Simulation summary

Within PET-OMAD-S (machine-learned potential), ordered Sn0.5Ge0.5O2 in No. 13 is found to have a V/N of 10.5 Å^3/atom.

Co7 Ru1 in No. 123 was studied in SevenNet-l3i5 (machine-learned potential), where its V/N equals 11.2 Å^3/atom.

Within DFT (PBEsol), MnN in P63mc (-1% biaxial strain in the (0001) plane) is found to have a V/N of 9.4 Å^3/atom.

Ag6 Co5 Cu1 in No. 156 (ε_biax = -3.6% in the (10-10) plane) was studied in DFT (PBE), where its V/N equals 14.1 Å^3/atom.

Within DFT (PBEsol), chalcopyrite ZnSnAs2 in No. 122 (at 3 GPa) is found to have a V/N of 23.9 Å^3/atom. When ZnSnAs2 (I-42d) at ambient pressure is measured, the volume is 25.04 Å³/atom (diffraction).

Within PET-OMat-S (machine-learned potential), C5 Ge2 Si4 Ta3 in No. 8 is found to have a V/N of 13.8 Å^3/atom.

Within EAM (force field), Co1 Cu2 Ni1 in No. 25 (uniaxial [001] strain of +1%) is found to have a V/N of 11.6 Å^3/atom.

tetragonal CsO2 in I4/mmm was studied in PET-OMAD-S (machine-learned potential), where its V/N equals 22.1 Å^3/atom. In the lab, it shows a volume of 24.55 Å³/atom (diffraction).